HfTa2C [Cmmm], Cmmm order with 67% unlike pairs | SevenNet-l3i5 (machine-learned potential) | mean atomic volume 16.4 Å³/atom
Ni$_{2}$SiO$_{4}$ [Fd-3m], (001) in-plane biaxial strain of +3% | r²SCAN (remark: doubtful) | E$_{strain}$ 18.84 meV/atom
SnHfS3Te [P3m1] | r2SCAN+rVV10 | formation energy -1.05 eV per atom
RuPt$_{4}$Ni$_{3}$Si$_{4}$ [Pm] | vdW-DF-C09 (remark: doubtful: it includes the strain energy of another functional's geometry) | formation energy -0.63 eV per atom
Ca$_{3}$SiN$_{3}$ [R-3], constrained to the Sr$_{3}$SiN$_{3}$ lattice | SCAN | directional harmonic mean hole mass ⟨1/m$_{h}$*⟩⁻¹ 0.764 mₑ
Ti2InN [P63/mmc] | PET-OMAD-S (machine-learned potential) | mean atomic volume 14.0 Å³/atom
C$_{5}$H$_{6}$N$_{2}$O$_{4}$ [P-1] | TASK | calculated energy band gap 3.99 eV
Cs2LiScCl6 [Fm-3m] | HSE (remark: doubtful: it includes the strain energy of another functional's geometry) | formation energy -2.21 eV per atom
PtHg$_{5}$ [P-62m] | r²SCAN (remark: doubtful: it relaxed to a cell whose proportions differ from the given one's by over 8%) | density of states N(E) averaged over approximately E$_{F}$ ± 0.2 eV 0.360 states/eV per atom
Nb$_{5}$Ag$_{3}$ [C2/m] | DFT-LDA (remark: doubtful: it includes the strain energy of another functional's geometry) | formation energy 0.30 eV per atom
Rb$_{2}$I$_{3}$BrF$_{2}$ [I4mm] | PET-MAD-S 1.6+D3(BJ) (machine-learned potential) | mean atomic volume 33.2 Å³/atom
PbSnO3 [P4/mbm] | DFT-LDA | calculated energy band gap 1.55 eV; vs experiment: PbSnO3 (Fd-3m): band gap 2.8 eV (powder, UV-vis diffuse reflectance)